When LaMg3Sb3 (space group R3m) is calculated with HSE, the calculated minimum direct band gap is 1.35 eV. When AlRbSb2 (space group P42/ncm, tetragonal) is calculated with HSE, the calculated minimum direct band gap is 1.64 eV. We ran HSE on AuCuCs2O2 (space group Fmmm, orthorhombic) and found that its calculated minimum direct band gap is 2.47 eV. When ScCuBaS3 (space group Cmcm, orthorhombic) is calculated with HSEsol, the calculated minimum direct band gap is 1.93 eV, the D_calc is 4.58 g/cm^3 and the formation energy with respect to competing phases is -65 meV/atom. Measurements on it find a band gap of 2.06 eV (powder, diffuse reflection spectroscopy). When Ta3Bi2Te5 (space group I-43m, cubic) is calculated with HSE, the calculated minimum direct band gap is 1.26 eV. We ran HSEsol on TaRbS3 (space group P63mc, hexagonal) and found that its calculated minimum direct band gap is 0.82 eV and its D_calc is 4.65 g/cm^3. We ran HSE on ScTaO4 (space group F-43m) and found that its calculated minimum direct band gap is 6.30 eV, its D_calc is 2.84 g/cm^3 and its formation energy with respect to competing phases is 180 meV/atom. We ran HSE on InBiTl2O4 (space group C2/c, monoclinic) and found that its calculated minimum direct band gap is 1.91 eV. We ran HSE on TlLiSe2 (space group I-42d, tetragonal) and found that its calculated minimum direct band gap is 1.67 eV. We ran HSE on AgTlTe (space group R-3m, rhombohedral) and found that its calculated minimum direct band gap is 1.48 eV. When K2PdSe2 (space group Immm) is calculated with r2SCAN+rVV10, the calculated minimum direct band gap is 1.55 eV. We ran PBE0 on ZrRb2F6 (space group I4/m, tetragonal) and found that its calculated minimum direct band gap is 9.60 eV, its D_calc is 2.93 g/cm^3 and its formation energy with respect to competing phases is 22 meV/atom. When CuSrF5 (space group C2/c, monoclinic) is calculated with HSE, the calculated minimum direct band gap is 3.53 eV and the D_calc is 3.79 g/cm^3. When BiLuSe3 (space group Pnma, orthorhombic) is calculated with HSE, the calculated minimum direct band gap is 2.10 eV. When K2S (space group P63/mmc, hexagonal) is calculated with r²SCAN, the calculated minimum direct band gap is 2.80 eV. We ran HSE on ZrLi2Br6 (space group Fddd, orthorhombic) and found that its calculated minimum direct band gap is 3.91 eV. We ran r2SCAN+U on CoAgF4 (space group Cmcm, orthorhombic) and found that its calculated minimum direct band gap is 1.60 eV. When BiAgP2Se6 (space group R-3, rhombohedral) is calculated with HSE, the calculated minimum direct band gap is 2.06 eV. As measured, BiAgP2Se6 (R-3) has a smallest direct gap of 1.67 eV (20 K, micro-thermoreflectance). When Na3PS4 (space group I-42m, tetragonal) is calculated with HSE, the calculated minimum direct band gap is 3.43 eV. Measurements on Na3PS4 (P-421c) find a band gap of 4.05 eV (powder, UV-vis diffuse reflectance). We ran HSE06+D3 on AlSeBr (space group Pnnm, orthorhombic) and found that its calculated minimum direct band gap is 4.05 eV, its D_calc is 3.76 g/cm^3 and its formation energy with respect to competing phases is 17 meV/atom. Experiment gives AlSeBr (monoclinic, P21/m) a density of 2.98 g/cm³. When HgAg2Br4 (space group Fd-3m, cubic) is calculated with HSE, the calculated minimum direct band gap is 1.62 eV. When LuNaS2 (space group R-3m, rhombohedral) is calculated with HSE, the calculated minimum direct band gap is 4.31 eV. We ran HSE on VLaO4 (space group P3121, trigonal) and found that its calculated minimum direct band gap is 5.02 eV. When GdNaCl4 (space group P-1, triclinic) is calculated with r2SCAN+rVV10, the calculated minimum direct band gap is 3.92 eV.